* zinc telluride ZnTe: PET-OMAD-S (machine-learned potential) shear modulus (Hill average) 23.45 GPa, Young's modulus (Hill average) 60.69 GPa, elastic constant C11 69.01 GPa, elastic constant C12 39.19 GPa, elastic constant C44 31.76 GPa, highest zone-centre vibration of the computed cell 183.8 cm⁻¹ [expt.: shear modulus 23.5 GPa, Young's modulus 61.1 GPa, C11 71.3 GPa (cubic), C12 42.3 GPa, C44 32.1 GPa]
* WZ AlAs: PBEsol volume 22.9 Å³ per atom [expt.: AlAs (F-43m): volume 22.67 Å³/atom (diffraction)]
* hafnium zirconium niobium nitride HfZr2NbN4 (space group I-4m2, No. 119): PBEsol energy of formation -1.73 eV per atom
* D022 TaAl3 (space group I4/mmm): PBEsol resistivity times mean free path, ρλ (in the basal plane) 55.68 10⁻¹⁶ Ω m², resistivity times mean free path, ρλ (along c) 40.53 10⁻¹⁶ Ω m²
* Sc4SN3 (space group Pm-3m, No. 221): PBEsol density of states within about 0.4 eV of the Fermi level 0.149 states/eV per atom, shear modulus (Hill average) 129.5 GPa, Young's modulus (Hill average) 311.7 GPa, highest zone-centre vibration of the computed cell 570.6 cm⁻¹, energy of mixing from ScS and ScN in the Fm-3m structure 235.5 meV/atom, Poisson's ratio (Hill average) 0.204
* MgCdS2 (space group P3m1): PBEsol density 3.523 g/cm³, mean distance to the nearest neighbour 2.469 Å, lattice constant a 4.076 Å, lattice constant c 6.578 Å, mean distance from the S site to its 4 nearest neighbours 2.487 Å
* potassium copper phosphide K2CuP (space group Cmcm, No. 63): PBEsol density 2.818 g/cm³, mean distance to the nearest neighbour 2.762 Å, lattice constant a 9.783 Å, lattice constant b 7.341 Å, lattice constant c 5.668 Å, mean distance from the Cu site to its 2 nearest neighbours 2.223 Å
* AlB2-type VB2 (space group P6/mmm, No. 191): r²SCAN resistivity from phonons at 300 K (in the basal plane) 9.333 μΩ cm, resistivity from phonons at 300 K (along c) 6.523 μΩ cm, electron-phonon coupling constant λ 0.319, electrons' mean free path at 300 K 9.439 nm [expt.: resistivity 41 μΩ cm (295 K), resistivity 13 μΩ cm (295 K, handbook value)]
* potassium zinc arsenide K4ZnAs2 (space group R-3m, No. 166), biaxially strained by +2% in the (0001) plane: PBEsol strain normal to the (0001) plane -0.675 %
* intermetallic NbWMoNi (space group F-43m, No. 216): PBEsol density 12.09 g/cm³, mean distance to the nearest neighbour 2.680 Å, lattice constant a 6.189 Å, mean distance from the Nb site to its 8 nearest neighbours 2.680 Å
* NaInSe2 (space group I4/mcm): PBEsol density 4.980 g/cm³, mean distance to the nearest neighbour 2.778 Å, lattice constant a 7.637 Å, lattice constant c 6.764 Å, mean distance from the Na site to its 10 nearest neighbours 3.286 Å
* Mg3BiSb (space group C2/m): PBE volume 27.5 Å³ per atom